{"formula": "SnGe2C3", "sg": "P3m1", "xc": "DFT-LDA", "cell volume per atom [Å³/atom]": 12.7}
{"formula": "AlNbO4 (aluminum orthoniobate)", "sg": "Pbcn", "xc": "MACE-MPA-0 (machine-learned potential)", "cell volume per atom [Å³/atom]": 10.5}
{"formula": "MnFeCo", "sg": "I4mm", "xc": "MEAM (force field)", "cell volume per atom [Å³/atom]": 11.6}
{"formula": "IrAgSi2", "sg": "Pmn21", "xc": "GGA-PBEsol", "cell volume per atom [Å³/atom]": 15.1}
{"formula": "BiSbTe3", "sg": "R3m", "xc": "PET-MAD-S 1.6+D3(BJ) (machine-learned potential)", "cell volume per atom [Å³/atom]": 33.9}
{"formula": "ZnCd3O4", "sg": "P-43m", "xc": "GGA-PBE", "cell volume per atom [Å³/atom]": 15.7}
{"formula": "In3GaO6", "sg": "R3", "xc": "GGA-PBEsol", "cell volume per atom [Å³/atom]": 11.9}
{"formula": "germanium-IV", "xc": "PET-OMat-S (machine-learned potential)", "cell volume per atom [Å³/atom]": 21.8, "measured": "Ge (Fd-3m): volume = 22.64 Å³/atom (298 K, diffraction)"}